| compound | symmetry | case | method | V/N [Å³ per atom] | observed |
|---|---|---|---|---|---|
| W2Ru5Ir | #38 | - | optB88-vdW | 14.4 | - |
| WHfS2Te2 | #164 | -0.5% biaxial strain in the (0001) plane | rev-vdW-DF2 | 22.1 | - |
| HfZrMo4O16 | C2 | +0.5% biaxial strain in the (001) plane | DFT (r2SCAN) | 13.0 | - |
| Hf5Ge3 | P63/mcm | -1% biaxial strain in the (0001) plane | DFT (PBEsol) | 18.2 | - |
| 6R-TaSe2 | - | at 3 GPa | HSE06+D3(BJ) | 19.3 | TaSe2 (P63/mmc) at ambient pressure: volume 21.58 Å³/atom (diffraction) |
| CO2 | #136 | - | DFT (r2SCAN) | 9.1 | CO2 (Pa-3): volume 14.82 Å³/atom (150 K, diffraction) |
| ScAg4Sn | F-43m | - | SevenNet-0 (machine-learned potential) | 20.1 | - |
| Sr3CaAg8 | C2 | at 1 GPa | DFT (r2SCAN) | 24.4 | - |
| La2Al3LuO9 | #156 | - | BEEF-vdW | 12.5 | - |
| C14H16Cl2N2O6 | #2 | - | r2SCAN+D3(BJ)-ATM | 9.5 | volume 9.91 Å³/atom (180 K, diffraction) |
| hexagonal Mn5Ge3 | - | +2.4% biaxial strain in the (0001) plane | CHGNet 0.3.0 (machine-learned potential) | 14.1 | - |
| Ba2HfGeO6 | #123 | - | DFT (PBEsol) | 13.0 | - |